Simulation summary

BaZrPb2S7 (space group Imma) by DFT (PBEsol) -> density of states within about 0.4 eV of the Fermi level 0.328 states/eV per atom
cubic LiPdGa2 (space group Fm-3m), at 10 GPa by DFT (PBEsol) -> density of states within about 0.2 eV of the Fermi level 0.206 states/eV per atom, mean Fermi velocity 11.09 10⁵ m/s
Sc3Si2N3O4 (space group I-4m2), at 2.5 GPa by DFT (r2SCAN) -> volume 9 Å³ per atom
trigonal K2PtC2 (space group P-3m1), shear strain of +3.6% between the [11-20] and [1-100] directions by DFT (PBE) (remark: doubtful) -> static dielectric constant 14
tetragonal Pb2RuSnO6 (space group P4/mmm) by SCAN (remark: doubtful: it includes the strain energy of another functional's geometry) -> formation energy -1.3 eV per atom
trigonal Zr3Mo2CrN6 (space group P3m1) by DFT (PBEsol) (remark: not the ground state) -> density of states within about 0.4 eV of the Fermi level 0.467 states/eV per atom, spin polarisation near the Fermi level 8.23 %, largest spin moment on one atom 1.711 μB
tetragonal ordered Mg0.5Zn0.5Te (space group P-4m2) by DFT (PBEsol) (remark: without LO-TO splitting) -> highest zone-center phonon frequency 275 cm⁻¹
monoclinic TiIrBr6 (space group C2/c) by PBE+D3(BJ) -> volume 26 Å³ per atom
trigonal NbMo3S7Se (space group P3m1) by DFT (PBEsol) -> density of states within about 0.4 eV of the Fermi level 0.188 states/eV per atom
tetragonal ordered Ta0.5Nb0.5C (space group P4/mmm) by DFT (r2SCAN) -> lattice constant a 3.164 Å, lattice constant c 4.476 Å, density 11.04 g/cm³, mean distance to the nearest neighbour 2.237 Å, shortest distance from C to its first shell of neighbours 2.237 Å, longest distance from C to its first shell of neighbours 2.238 Å
orthorhombic Mn3C (space group Pnma) by DFT (LDA) (remark: doubtful) -> volume 9 Å³ per atom
In2PAs (space group P-4m2) by PBE+D3(BJ) (remark: doubtful: the gap is so narrow that the bands may be crossed or inverted) -> calculated smallest direct gap 0.096 eV
rhombohedral PtGe3SSe3 (space group R3m) by DFT (PBE) -> density 6.862 g/cm³, mean distance to the nearest neighbour 2.709 Å, lattice constant a 3.911 Å, lattice constant c 37.38 Å, mean distance from the Pt site to its 6 nearest neighbours 2.635 Å
CsCl-type CaCd by DFT (r2SCAN) -> volume 28 Å³ per atom
Cd2AgSn2 (space group I41/amd) by revTPSS -> calculated band gap 0.0 eV
TaNbN2 (space group Cm) by DFT (r2SCAN) -> calculated band gap 0.7 eV
monoclinic Cs2PdI2F4 (space group C2/m) by HSE06@PBE (remark: doubtful: the cell may not be fully relaxed) -> calculated smallest direct gap 1.311 eV
ZnTe, (001)-plane biaxial strain: +2% by DFT (PBEsol) (remark: doubtful) -> mean electronic relative permittivity 9.223 [experimental value: unstrained ZnTe (sphalerite, F-43m): electronic permittivity = 7.28]
BaSrTi2O6 (space group Cm), -1% biaxial strain in the (001) plane by rigid-ion Morse (force field) (remark: doubtful) -> volume 12 Å³ per atom
MgB2Cl8 (space group P-3m1) by SevenNet-0+D3(BJ) (machine-learned potential) -> lowest optical phonon at the zone centre (negative if imaginary) -46.67 cm⁻¹
rhodochrosite (MnCO3), uniaxial [11-20] strain of +0.5% by PET-OMat-S (machine-learned potential) -> volume 11 Å³ per atom [experimental value: unstrained MnCO3 (R-3c): volume = 10.28 Å³/atom (diffraction)]
Cd2SnO4 (space group Fd-3m) by PBE0@PBE -> calculated smallest direct gap 2.193 eV
orthorhombic AuAsF4 (space group Cmmm), at 8 GPa by DFT (PBEsol) -> volume 14 Å³ per atom
GeZrO4 (space group P21/m), -1% uniaxial strain along [010] by DFT (PBEsol) -> hole mass (harmonic mean over directions) 2.474 m_e